Computed values

We ran GGA-PBEsol on a Ti2RuNiSb2(1 1 0) slab in I-42d (10.6 Å film) and found that its CBM depth below vacuum is 4.2 eV.
We ran r²SCAN on Mo at the In position (Mo(In)) in thortveitite-type indium disilicate (1 in 6) (remark: doubtful: two programs disagree under PBEsol) and found that its largest atomic spin magnetic moment is 1.959 μB.
We ran LDA+U on neutral antisite Pd on the Mn sublattice (Pd(Mn)) in MnPdO4 in C2/m (36-atom cell) (remark: not the ground state) and found that its total spin magnetic moment of the cell is 15 μB and its largest atomic spin magnetic moment is 3.085 μB.
We ran HSE on a MgIr2Zn6(11-20) slab in R-3m (10.9 Å film) and found that its DOS near EF (about ±0.2 eV) is 0.270 states/eV per atom.
When S at the Cl position (S(Cl)) in a sheet of TlOCl (thallium oxychloride) (1 in 8) is calculated with r²SCAN+rVV10 (remark: doubtful), the VBM depth below vacuum is 7.5 eV.
When a (1 0 0) slab of SmScO3 (samarium scandate) in Pnma (5.7 Å film) is calculated with HISS, the largest atomic spin magnetic moment is 4.869 μB.
We ran r²SCAN on Hf3TiN in Amm2 and found that its cell volume per atom is 18 A^3/atom.
When Br at the F position (Br(F)) (next to 1 Mg and 2 Mn) in MgMnF4 in P2_1/c (1 in 24) is calculated with HLE16, the total spin magnetic moment of the cell is 0.000 μB and the largest atomic spin magnetic moment is 4.743 μB.
In experiments on BaTiO3 (tetragonal, P4mm), the band gap is 3.2 eV (approximate). When BaTiO3 (BTO) in P2_1/m is calculated with HISS, the computed band gap is 6.0 eV.
When WMoNbC3 in Pm is calculated with GGA-PBEsol (remark: doubtful: it relaxed to a cell whose proportions differ from the given one's by over 8%), the incompressibility is 352 GPa.
We ran r²SCAN+D3(BJ) on the (100) surface of GaAl2N3 in C2/m (12.3 Å film) and found that its VBM depth below vacuum is 4.8 eV.
When neutral antisite Mg on the Cu sublattice (Mg(Cu)) (site 1 of 4) in Mg3YCu8 in P1 (36-atom cell) is calculated with r²SCAN, the avg. 1NN radial relaxation around the defect (+ outward, − inward) is 0.049 Å and the largest displacement of a host atom is 0.105 Å.
We ran HSE on Ca4GeTe5 in I4 and found that its lowest photon energy hν with α ≥ 10 μm⁻¹ is 2.710 eV, its reflectance at 589 nm is 25.30 %, its 589 nm extinction coefficient is 0.000, its real refractive index (193 nm) is 1.984 and its 193 nm extinction coefficient is 1.998.
We ran vdW-DF-C09 on the (100) surface of Ag3Cu in P4/nmm (8.5 Å film) (remark: doubtful: it includes the strain energy of another functional's geometry) and found that its surface energy per unit area is 1.7 J m-2.
We ran MACE-MPA-0 (machine-learned potential) on Zr2MoCu in P4/mmm and found that its elastic constant C44 is 37.01 GPa, its ν (Hill average) is 0.333, its vL (polycrystal) is 4.762 km s⁻¹, its polycrystalline shear wave velocity is 2.382 km s⁻¹ and its θD^el is 302.6 K.
We ran BEEF-vdW on a Ti2Mo3(11-20) slab in R-3m (8.8 Å film) and found that its E_vac − EF is 4.7 eV.
We ran r²SCAN+D3(BJ)-ATM+SOC on Mg2HgZnS4 in I-42m and found that its computed band gap is 2.2 eV.
We ran N12 on the (10-10) surface of CoMoP2 in P63/mmc (14.2 Å film) and found that its DOS near EF (about ±0.2 eV) is 0.580 states/eV per atom.
When a neutral O vacancy (Vac(O)) (site 3 of 5) in V2O5 (vanadium(V) oxide) in Cc (28-atom cell) is calculated with LC-ωPBE, the computed energy separation between the highest filled and lowest empty states is 7.293 eV, the total spin magnetic moment of the cell is 2 μB and the largest atomic spin magnetic moment is 0.747 μB.
When ZnAg2SiS4 in Fmm2 is calculated with r²SCAN, the median optical excitation energy is 6.363 eV.
We ran HISS on a (10-11)-oriented film of SiO2 (silicon dioxide) (about 14 Å thick, with S for the outermost O) and found that its CBM depth below vacuum is 4.8 eV.
When Sc at the Ag position (Sc(Ag)) in CuAl2-type AgIn2 (1 in 8) is calculated with HSE, the DOS near EF (about ±0.4 eV) is 0.385 states/eV per atom.
We ran r²SCAN+SOC on a La4Pd2Sn5(1 1 0) slab in C2/m (12.9 Å film) (remark: doubtful: it includes the strain energy of another functional's geometry) and found that its surface energy per unit area is 1.1 J m-2.
We ran HSEsol on an AgCu2(0001) slab in P3_112 (13.0 Å film) and found that its DOS near EF (about ±0.2 eV) is 0.258 states/eV per atom.
We ran r²SCAN+rVV10 on Ca at the Ga position (Ca(Ga)) in wolframite-type gallium tantalate in P2/c (1 in 4) and found that its ΔE_sub is 0.1 eV.
We ran HISS on the (110) surface of Cs2RbFeF6 in Fm-3m (9.7 Å film) (remark: doubtful: it includes the strain energy of another functional's geometry) and found that its surface energy per unit area is 0.3 J m-2.
Experimentally, CdS (F-43m) has a volume of 24.81 Å³/atom (diffraction). When zinc-blende cadmium sulphide in F-43m is calculated with PBEsol+D3, the cell volume per atom is 24 A^3/atom.
We ran vdW-DF2 on Zr6CuGe2 in P-62m and found that its DOS near EF (about ±0.4 eV) is 1.156 states/eV per atom.
When B at the C position (B(C)) (site 1 of 5) in Ta4V5WC5 in P3m1 (20% B) is calculated with GGA-PBEsol, the DOS near EF (about ±0.4 eV) is 0.508 states/eV per atom.
When Bi at the Si position (Bi(Si)) (site 2 of 3) in VSiC2 in P3m1 (1 in 12) is calculated with rMS-RPBEl (remark: doubtful: it includes the strain energy of another functional's geometry), the ΔE_sub is 3.8 eV.
When a (0 0 1) slab of AmI2 (americium(II) iodide) in P2_1/c (11.4 Å film) is calculated with r²SCAN, the CBM depth below vacuum is 2.5 eV.
We ran HSE on Br substituting for Te (site 2 of 7) in HfPd3Te7Se in P3m1 (1 in 21) (remark: doubtful: it includes the strain energy of another functional's geometry) and found that its ΔE_sub is -0.3 eV.